First-principles data

We ran r2SCAN+rVV10 on AsBrMo [R3m] (at 0.5 GPa) (remark: without LO-TO splitting) and found that its top zone-centre optical mode is 316 1/cm.
We ran PET-OMAD-S (machine-learned potential) on Ba2Zr2N3F3 [P4mm] (-1% biaxial strain in the (001) plane) and found that its strain-induced change in total energy is 2.378 meV per atom and its mean in-plane stress σ_∥ (positive = tensile) is -2.219 GPa.
When Sr2HfGeO6 [Fm-3m] (on the lattice of Sr2HfSnO6) is calculated with HSE06@PBE, the calculated direct gap E_g,dir is 4.987 eV.
We ran hybrid DFT (HSE06) on Sc₂InN₃ (scandium indium nitride) [P3̄m1] and found that its calculated direct gap E_g,dir is 3.372 eV.
We ran DFT-PBE on AlGaNP [P3m1] and found that its lattice parameter a is 3.527 Å, its c-axis lattice parameter is 11.66 Å, its ρ_calc is 3.745 g/cm³ and its nearest-neighbor distance averaged over all atoms is 2.082 Å.
When ordered PbZr₀.₅Ti₀.₅O₃ [P4/mmm] (at 9 GPa) is calculated with DFT-PBE (remark: doubtful), the effective mass of electrons is 0.76 m0.
When Mg4ZrN4 [P-43m] (+0.5% biaxial strain in the (001) plane) is calculated with DFT-PBE, the hole effective mass (harmonic mean over directions) is 1.259 m0, the strain-induced change in total energy is 0.493 meV per atom and the mean in-plane stress σ_∥ (positive = tensile) is 1.251 GPa.
When ordered In₀.₂₅Al₀.₇₅N [P3m1] (-0.5% biaxial strain in the (0001) plane) is calculated with DFT-PBEsol, the lowest zone-centre optic mode frequency (negative when imaginary) is 93.63 1/cm and the average electronic part of the relative permittivity is 5.365.
When Cu₂GePbS₄ [I4̄] (+2.4% biaxial strain in the (001) plane) is calculated with DFT (r2SCAN), the lowest zone-centre optic mode frequency (negative when imaginary) is 41.89 1/cm.
When NdCo₂Ge (neodymium cobalt germanide) [Pnma] is calculated with DFT-PBE, the formation energy is -0.30 eV/atom.
When rock-salt LaAs [Fm-3m] is calculated with DFT-PBEsol, the volume per atom is 28.4 Å³/atom. Measurements on it find a volume of 29.09 Å³/atom (diffraction).
We ran DFT (r2SCAN) on the Mg-Al compound MgAl [R3̄m] and found that its volume per atom is 19.0 Å³/atom.
We ran MACE-MPA-0 (machine-learned potential) on the Ru-Co-Mn-Ni compound RuCoMnNi [Pmmm] and found that its formation energy is 0.03 eV/atom.
When an atomically thin sheet of ordered W₀.₅Mo₀.₅S₁.₂₅Se₀.₇₅ (+2.4% uniaxial strain in its plane, at right angles to a shortest lattice vector) is calculated with optB88-vdW (remark: doubtful), the conduction band minimum below the vacuum level is 3.92 eV.
When ZnSn₂PbO₄ (zinc tin lead oxide) [I4mm] is calculated with SevenNet-l3i5 (machine-learned potential), the bulk modulus K is 36 GPa.
When Sc2AlGaN4 [P3m1] is calculated with DFT-PBE (remark: doubtful: it includes the strain energy of another functional's geometry), the formation energy is -1.39 eV/atom.